Simulation summary

Formula, Symmetry, Case, Method, Calculated electronic band gap [eV], observed
barium disulfide (BaS2), I4/mcm, -, HSE06, 2.25, "BaS2 (C2/c): band gap = 2.72 eV (nanostructure, diffuse reflectance)"
In3GaAl2Sb6, P3m1, -, HSE06, 0.43, -
Sr2Ru, Fm-3m, -, HSE06, 0.00, -
Ga2Al2N3As, Cmm2, -, HSE06, 0.27, -
Sc2Co3Ga, R-3m, external pressure of 10 GPa, PBEsol+DMFT, 0.00, -
praseodymium orthochromite (PrCrO3), R-3c, -, PBEsol, 0.00, "PrCrO3 (Pnma): band gap = 3.2 eV (powder, diffuse reflectance)"
BaLaAu4, Cmmm, -, vdW-DF, 0.00, -
Cs3Au2Br, Immm, external pressure of 1 GPa, HSE06, 3.05, -
ordered Ge0.25Si0.75, Pmmn, under biaxial strain of -1.5% in the (001) plane, HSE06, 0.96, -
Mo2WRu3Ni6, C2/m, "-3.6% biaxial strain in the (001) plane, other dimensions held", vdW-DF2, 0.00, -
ZrMoTi2Si4, Pm, -, r2SCAN+SOC, 0.00, -
ordered In0.6Al0.4Sb0.4As0.6, R3m, uniaxial [1-100] strain of -1%, vdW-DF-cx, 0.00, -